Within r2SCAN+rVV10, the (110) surface plane of Al$_{2}$SbBi in No. 122 (slab thickness = 8.8 Å) is found to have a calculated minimum direct band gap of 1.369 eV. Hf$_{2}$Zr$_{2}$S$_{7}$Se in No. 8 was studied in v2-sregTM, where its calculated minimum direct band gap equals 0.964 eV. The (0001) surface plane of bismuth(III) fluoride in No. 165 (slab thickness = 3.6 Å) was studied in PBEsol, where its calculated minimum direct band gap equals 3.584 eV. Within SCAN+rVV10, the (11$\bar{2}$0) surface plane of Ga$_{3}$Al$_{2}$P$_{4}$Sb in No. 160 (slab thickness = 5.9 Å) is found to have a calculated minimum direct band gap of 0.366 eV. TiPtO4 in I41md was studied in r2SCAN+D3(BJ), where its calculated minimum direct band gap equals 1.072 eV. The (100) surface of In3Ga2As3Sb2 in Imm2 (8.6 Å film) was studied in PBEsol, where its calculated minimum direct band gap equals 0.590 eV. Al$_{2}$MoO$_{6}$ in No. 136 was studied in MS1, where its calculated minimum direct band gap equals 1.255 eV. Within WC, the (001) facet of InSeO₃F in P1̄, #2 (13.1 Å film) is found to have a calculated minimum direct band gap of 3.459 eV. Within r2SCAN, the (110) surface of CaCuAs in I41md (5.8 Å film) is found to have a calculated minimum direct band gap of 0.815 eV. Within PBEsol, the (001) surface of PbPo in Fm-3m (9.9 Å film) is found to have a calculated minimum direct band gap of 0.461 eV. The (11-20) surface of BaAlSnH in P3m1 (11.4 Å film) was studied in HISS, where its calculated minimum direct band gap equals 1.089 eV. LiPoO$_{2}$Br in No. 11 was studied in HSE06, where its calculated minimum direct band gap equals 4.468 eV. Within HISS, the (100) surface of MgCu2GeSe4 in I-42m (11.4 Å film) is found to have a calculated minimum direct band gap of 1.805 eV. Within HSE12s, the (100) surface plane of RbNa$_{2}$SbO$_{4}$ in No. 121 (slab thickness = 8.9 Å) is found to have a calculated minimum direct band gap of 4.455 eV. A sheet of BiSbSeTe2 in Cm (2 layers) was studied in HSE06+D3(BJ), where its calculated minimum direct band gap equals 0.845 eV and its m$_{h}$* (harmonic average over directions) equals 0.463 m_0. Within HSE03+SOC, an ultrathin sheet of HfTeSe$_{4}$ in No. 12 (3L) is found to have a calculated minimum direct band gap of 0.936 eV and a m$_{h}$* (harmonic average over directions) of 0.184 m_0. Within rVV10, an ultrathin sheet of HBiSe$_{2}$O$_{6}$ in No. 9 (1L) is found to have a calculated minimum direct band gap of 3.704 eV. Within PBEsol, the (100) surface of SrMgSi in Pnma (7.7 Å film) (remark: doubtful: the gap is so narrow that the bands may be crossed or inverted) is found to have a calculated minimum direct band gap of 0.101 eV. In$_{3}$B$_{2}$PAs$_{4}$ in No. 44 was studied in HSE06 (remark: doubtful), where its calculated minimum direct band gap equals 0.330 eV. The (001) surface of MgB4 in Pnma (7.4 Å film) was studied in HSE06, where its calculated minimum direct band gap equals 1.106 eV. The (11$\bar{2}$0) surface plane of Cd$_{2}$Zn$_{2}$S$_{3}$Se in No. 160 (slab thickness = 10.0 Å) was studied in HISS, where its calculated minimum direct band gap equals 3.103 eV. Within HSE06, the (100) surface plane of LaSeCl in No. 62 (slab thickness = 7.5 Å) is found to have a calculated minimum direct band gap of 2.738 eV. ordered W$_{0.5}$Mo$_{0.5}$S$_{2}$ in No. 7 was studied in GW (G0W0 from PBEsol), where its calculated minimum direct band gap equals 2.066 eV. When W0.5Mo0.5S2 (alloy, P63/mmc) is measured, the smallest direct gap is 1.92 eV (80 K, reflectance). Within HSE06, Ca$_{2}$CdBi$_{2}$ in No. 36 is found to have a calculated minimum direct band gap of 0.398 eV.